Computed values

Sc3Al, (111) film, about 10 Å thick | PBEsol | work function 3.8 eV
TiNbO4 [I-4m2], (100)-oriented surface, 3.9 Å film | PBE | mean distance to the nearest neighbour 1.885 Å | distance between the film's outermost nuclei 2.352 Å | shortest distance between two atoms 1.807 Å
CaCu5-type LaCu5 | PBEsol | formation energy -0.1 eV per atom; vs experimental value: formation enthalpy = -0.131 eV/atom (298 K)
Bi2O2Se [I4/mmm] | PBE | volume 19 Å³ per atom; vs experimental value: volume = 18.49 Å³/atom (diffraction)
Ba2ZrPbO6 [I4/m] | LDA | calculated band gap 2.1 eV
α-Ga4GeO8 [C2/m], Zn substituting for Ga (6-fold site), 1 in 8 | PBE | lattice constant a 12.55 Å | lattice constant b 3.053 Å | lattice constant c 9.591 Å | mean distance from the doped site to its 6 nearest neighbours 2.094 Å | change in volume per atom 1.299 %
alpha-molybdenum trichloride [C2/m], neutral Mo_i, 32-atom cell, Cl-rich | rVV10 | formation energy 7.6 eV
CoNiSi4 [P4/mmm], (101)-oriented surface, 9.3 Å film | LDA (remark: doubtful: it includes the strain energy of another functional's geometry) | surface energy 1.6 J/m²
loellingite iron diarsenide, (010)-oriented surface, 17.6 Å film | PBEsol (remark: doubtful: it includes the strain energy of another functional's geometry) | surface energy 1.6 J/m²
HfZrS3Se [P3m1], P_S (site 1 of 3), 1 in 12 | PET-OMat-S+D3(BJ) (machine-learned potential) | substitution energy 2.6 eV
CsCl-type ScRu, Ta_Sc, 1 in 16 | PBEsol (remark: doubtful) | substitution energy -0.7 eV
HfTiGeSi3 [C2], Sb_Ge, 16.7% Sb | r²SCAN | lattice constant a 4.985 Å | lattice constant b 8.574 Å | lattice constant c 5.056 Å | mean distance from the doped site to its 10 nearest neighbours 2.835 Å | change in volume per atom 1.426 %
ordered Cd0.2Zn0.8Se [Cm], neutral V_Se (site 4 of 5), 30-atom cell | HSE06@PBE | calculated widest gap near the Fermi level 1.913 eV | calculated gap between filled and empty levels 1.913 eV; vs experimental value: Cd0.2Zn0.8Se (alloy, zincblende, F-43m): band gap = 2.37 eV (film, 300 K, spectroscopic ellipsometry)
In2GaAl2As5 [Cm], (010) surface, 4.1 Å film | HSE06@PBE | electron affinity 3.4 eV
AuGaTe2 [R3m] | PBEsol | lattice constant a 4.449 Å | lattice constant c 21.11 Å | density 7.186 g/cm³ | mean distance to the nearest neighbour 2.651 Å | shortest distance between two atoms 2.598 Å
K10Au2As3P [P3m1] | revPBE | calculated band gap 0.4 eV